First-principles data

crystal  space group  system  theory  remark  formation energy [eV/atom]  measured
AlBN2  #187  -  rev-vdW-DF2  -  -0.53  -
K5RbCl6  #12  -  PBE+D3(BJ)  -  -2.29  -
LiNa2CuTe2  P-6m2  -  r²SCAN+D3(BJ)-ATM  -  -0.85  -
BiLiNF  #156  -  LDA  doubtful: it includes the strain energy of another functional's geometry  -1.12  -
PtAs2  #164  initial symmetry C2/m  MACE-MPA-0 (machine-learned potential)  doubtful: it includes the strain energy of another functional's geometry  -0.17  PtAs2 (Pa-3): formation enthalpy -175.7 kJ/mol, or -0.6071 eV/atom (powder, 298 K, torsion effusion decomposition pressures)
Sn2MoTaS8  #25  -  r²SCAN+rVV10  -  -0.57  -
W2S3Te  #156  -  rev-vdW-DF2  -  -0.68  -
Cu2Au3Pd2Si3  #10  -  PET-OMat-S (machine-learned potential)  -  -0.14  -